Computed values

Task: estimate the r2SCAN result for Al3B2As5 (R3m) (-1.2% biaxial strain in the (10-10) plane).
Answer: frequency of the lowest Γ-point optical mode (negative values denote imaginary frequencies) 54.36 cm⁻¹

Q: What does PET-OMat-S (machine-learned potential) give for PbSnMo (Ima2)?
A: The vt (polycrystal) is 2.362 km s⁻¹ and the Debye characteristic temperature from elastic data is 277.9 K.

Q: What does GLLB-SC give for MgSr2Te3 (P-3m1)?
A: The calculated smallest direct gap is 3.889 eV.

Q: What does r2SCAN give for SbInSe3 (R3c) (remark: without LO-TO splitting)?
A: The highest-frequency Γ mode without LO–TO splitting is 211 cm⁻¹.

Q: What does HSE06 give for SbNbO4 (Cmc21)?
A: The volume per atom is 14.0 Å³/atom.
As measured, SbNbO4 (Pna21) has a volume of 13.47 Å³/atom (diffraction).

Task: estimate the r2SCAN result for Rh2Al3 (P-3m1).
Answer: volume per atom 15.3 Å³/atom

Q: What does HSE06 give for In2Au4AsBi (Fmmm) (on the lattice of In2Au4SbBi) (remark: doubtful: it relaxed to a cell whose proportions differ from the given one's by over 8%)?
A: The calculated band gap is 0.00 eV.

Q: What does optB88-vdW give for InZn2LiSe4 (I-42m) (remark: doubtful: it includes the strain energy of another functional's geometry)?
A: The E_f is -0.80 eV atom⁻¹.

Q: What does PBEsol give for magnesium metagermanate ilmenite (+3% biaxial strain in the (10-10) plane)?
A: The frequency of the lowest Γ-point optical mode (negative values denote imaginary frequencies) is 182.1 cm⁻¹.

Q: What does HSE06 give for TiCuGe (I4/mmm)?
A: The density of states within about 0.2 eV of the Fermi energy is 0.256 states/eV per atom.

Q: What does r2SCAN give for AlGaRu2 (Fm-3m)?
A: The density is 9.272 g cm⁻³, the average nearest-neighbor distance is 2.590 Å, the unit-cell edge length a is 5.982 Å and the mean bond length between the Ru site and its 8 nearest neighbours is 2.590 Å.

Task: estimate the r2SCAN result for La4Y4Bi3Sb (I4mm).
Answer: density of states within about 0.4 eV of the Fermi energy 0.890 states/eV per atom, maximum phonon frequency at Γ (simulation cell) 177.3 cm⁻¹ and enthalpy of mixing ΔH_mix from the P4/nmm end members LaYBi and LaYSb 1.096 meV/atom

Q: What does PET-MAD-S 1.6 (machine-learned potential) give for 8H-silicon carbide (P63mc) (+3% uniaxial strain along [0001])?
A: The volume per atom is 10.6 Å³/atom.
When unstrained SiC (8-layer polytype, P63mc) is measured, the volume is 10.34 Å³/atom (diffraction).

Task: estimate the r2SCAN result for Mg5SrP4 (P-3m1).
Answer: elastic stiffness c13 29.84 GPa, elastic stiffness c33 111.1 GPa, elastic stiffness c44 37.71 GPa, νH 0.264, aggregate compressional wave velocity VP 6.477 km s⁻¹ and vt (polycrystal) 3.668 km s⁻¹

Task: estimate the MACE-MPA-0+D3(BJ) (machine-learned potential) result for Zn5HgCdTe7 (R3m) (remark: without LO-TO splitting).
Answer: highest-frequency Γ mode without LO–TO splitting 186 cm⁻¹

Q: What does PBEsol give for NiNb2 (I4/mcm)?
A: The frequency of the lowest Γ-point optical mode (negative values denote imaginary frequencies) is 93.34 cm⁻¹.